First-principles data

DFT (PBEsol) predicts that Na3Cr3GeO8 in P2/m has a lattice parameter a of 5.014 Å, a unit-cell edge length b of 5.895 Å and a lattice constant c of 5.712 Å.
DFT (PBE) predicts that Ni3In2Sb2 in No. 12 has an enthalpy of formation of -0.19 eV atom⁻¹.
MACE-MPA-0 (machine-learned potential) predicts that MgSc2Ga2 in No. 127 has an average volume per atom of 20.1 Å3/atom. In experiments on it, the volume is 20.07 Å³/atom (293 K, diffraction).
DFT (r2SCAN) predicts that ordered LiAgSnSb1.5As0.5 in No. 42 (remark: doubtful: it includes the strain energy of another functional's geometry) has an enthalpy of formation of -0.19 eV atom⁻¹.
hybrid DFT (HSE06) gives a 2D sheet of GeSb2Se4 in No. 160 (1L) (remark: doubtful) a conduction band minimum below the vacuum level of 5.53 eV.
DFT (r2SCAN) predicts that a neutral Al-site vacancy in IrCoAl4 in No. 123 (supercell of 24 atoms) has a density of states within about 0.4 eV of the Fermi energy of 0.338 states/eV per atom.
DFT (PBEsol) gives neutral H in an interstitial position in CaI2 in No. 58 (supercell of 24 atoms) a total magnetization of the cell of 1 μ_B and a largest local magnetic moment (spin contribution) of 0.413 μ_B.
RPBE predicts that orthorhombic NiSi in No. 62 has a density of states within about 0.2 eV of the Fermi energy of 0.259 states/eV per atom.
DFT (LDA) predicts that the RuFeCoSi (110) surface in No. 216 (thickness t = 4.0 Å) has an electron work function of 5.06 eV.
AM05 gives a neutral As-site vacancy (site 2 of 2) in ordered AlP0.6As0.4 in No. 8 (supercell of 30 atoms) (remark: doubtful) a total magnetization of the cell of 0.189 μ_B and a largest local magnetic moment (spin contribution) of 0.017 μ_B.
r2SCAN+rVV10 gives Bi substituting for Sn (next to 3 S and 3 Se) in PbSn2SSe2 in No. 156 (x_Bi = 12.5%) a calculated electronic gap between occupied and empty levels of 0.000 eV.
DFT (r2SCAN) predicts that Fe2AlGaF10 in C2/m has a calculated band gap of 1.54 eV.
GFN1-xTB (tight binding) predicts that Al3As2P in No. 36 has a compression modulus of 68 GPa.
DFT (r2SCAN) predicts that Ga substituting for Al in MoRu2Al in No. 225 (substitution level 1/8) has a lattice parameter a of 6.085 Å, a mean dopant–neighbour distance over the 8 closest atoms of 2.640 Å and a ΔV/V (per-atom volumes) of 0.082 %.
DFT (LDA) predicts that the LiNbO3 (001) surface in No. 15 (thickness t = 19.6 Å) (remark: doubtful: it includes the strain energy of another functional's geometry) has an E_surf of 2.82 J/m^2.
DFT (LDA) gives the chalcopyrite MgSnAs2 (110) surface (thickness t = 8.7 Å) an ionization energy of 5.31 eV.
DFT (PBEsol) predicts that Mn substituting for W in TiWN2 in P-6m2 (1 in 9) has a lattice parameter a of 2.838 Å, a lattice constant c of 5.533 Å, a mean dopant–neighbour distance over the 6 closest atoms of 2.174 Å and a ΔV/V (per-atom volumes) of -0.901 %.
MACE-MPA-0 (machine-learned potential) predicts that Cd substituting for Al (next to 8 Al and 4 Ga) in ordered Ga0.5Al0.5 in No. 6 (substitution level 1/16) (remark: doubtful: it relaxed to a cell whose proportions differ from the given one's by over 8%) has a substitution energy of 0.35 eV.
DFT (r2SCAN) gives CsAgF3 in No. 140 an enthalpy of formation of -2.10 eV atom⁻¹.
PET-OMat-S (machine-learned potential) predicts that TiVSi4 in Amm2 has a Voigt–Reuss–Hill shear modulus of 83.39 GPa and a Young's modulus E in the Hill approximation of 209.2 GPa.
r2SCAN+D3(BJ) gives a neutral Br-site vacancy in BeBr2 in No. 72 (Be-rich limit, 30-atom supercell) an energy of formation of 2.04 eV.
DFT (PBE) gives vanadium substituting for Sn (site 2 of 2) in ordered Mg0.5Cd0.5SnO3 in No. 146 (substitution level 1/8) a calculated largest gap near EF of 1.814 eV and a calculated electronic gap between occupied and empty levels of 0.000 eV.
SevenNet-l3i5 (machine-learned potential) gives LaTaO4 in No. 119 an average volume per atom of 16.5 Å3/atom. In the lab, LaTaO4 (Cmc21) shows a volume of 13.72 Å³/atom (diffraction).
DFT (PBEsol) predicts that Sr2TiMnO6 in P4/mmm (remark: not the ground state; doubtful) has a density of states within about 0.4 eV of the Fermi energy of 0.118 states/eV per atom and a spin polarization around the Fermi energy of 83.71 %.